Simulation summary

crystal & space group & system & observed & functional & result \\
\hline
monoclinic Hf$_{2}$TaS$_{3}$Te$_{3}$ & No. 8 & - & - & vdW-DF & atomic volume 27.6 Å³ per atom \\
tetragonal MnCo$_{4}$Ni$_{3}$ & No. 115 & -1.6% equibiaxial strain in (100) & - & DFT-PBEsol & density of states N(E) averaged over approximately E$_{F}$ ± 0.2 eV 1.207 states/eV per atom; spin polarization ratio near the Fermi energy -22.38 %; max. atomic spin moment m$_{s}$ 2.576 μB; E$_{strain}$ 4.699 meV/atom; direction-averaged in-plane stress σ$_{ip}$ (positive for tension) -4.578 GPa \\
monoclinic Hf$_{2}$ZrS$_{2}$Se$_{4}$ & No. 8 & pressurized to 4 GPa & - & r2SCAN+D3(BJ) & maximum distance from Zr to its first-shell neighbors 2.681 Å; relative volume change -8.662 % \\
hexagonal gallium nitride (GaN) & No. 194 & pressurized to 10 GPa & GaN (P63mc) at ambient pressure: volume 11.52 Å³/atom (diffraction) & GFN1-xTB (tight binding) & atomic volume 11.6 Å³ per atom \\